First-principles data

TaWCr2P4 (No. 38) was studied in r2SCAN, where its formation energy from the elements equals -0.49 eV/atom.
Within PBE0, NaMgAs (No. 129) (-0.75% biaxial strain in the (001) plane) is found to have a calculated lowest direct band-gap energy E_dir of 2.466 eV.
Within rigid-ion Morse (force field), thortveitite (Sc2Si2O7) (C2/m) (+1% biaxial strain in the (001) plane) is found to have a volume per atom of 11.8 Å^3/atom. In experiments on unstrained Sc2Si2O7 (C2/m), the volume is 11.47 Å³/atom (diffraction).
SnGe3Se4 (No. 6) was studied in GW (G₀W₀@PBEsol), where its calculated bandgap energy equals 0.81 eV.
Within PBEsol, YPtBi (No. 216) (-1.5% biaxial strain in the (111) plane) (remark: without LO-TO splitting) is found to have a highest phonon wavenumber at q = 0 (without LO–TO splitting) of 171 cm⁻¹.
CrZrF6 (Fm-3m) was studied in PET-OMat-S (machine-learned potential), where its volume per atom equals 17.9 Å^3/atom.
Within PBEsol, K2WO4 (C2/m) (at 12 GPa) is found to have a calculated lowest direct band-gap energy E_dir of 5.013 eV.
Within PBE, CdZn7S8 (No. 156) (+3.6% shear strain between [0001] and [1-100]) is found to have a strain-induced change in total energy of 2.145 meV/atom and a stress in shear of 0.911 GPa.
Within RPBE, Si2GeSn (No. 160) is found to have a calculated bandgap energy of 0.00 eV.
Nb2V2CN3 (No. 8) (-3% uniaxial strain along [001]) was studied in PBE, where its lattice parameter along the a axis equals 10.17 angstrom, its cell length b equals 3.086 angstrom, its c lattice constant equals 5.132 angstrom, its density equals 7.145 g/cc, its mean nearest-neighbor separation equals 2.048 angstrom and its minimum distance from Nb to its nearest neighbors equals 2.050 angstrom.
MnS (No. 194) (at 15 GPa) was studied in PBE, where its DOS near EF (about ±0.2 eV) equals 0.415 states/eV per atom, its average electron speed at the Fermi level equals 2.670 10⁵ m/s and its highest spin magnetic moment among all atomic sites equals 2.418 μB. When MnS (α, Fm-3m) at ambient pressure is measured, the ordered moment is 5 μB (for Mn, low temperature, neutron diffraction).
Within PBE0, KAg2PS4 (No. 121) (on the lattice of KAg2SbS4) is found to have a calculated bandgap energy of 2.73 eV. As measured, unstrained KAg2PS4 (I-42m) has a band gap of 2.92 eV (powder, optical absorption edge).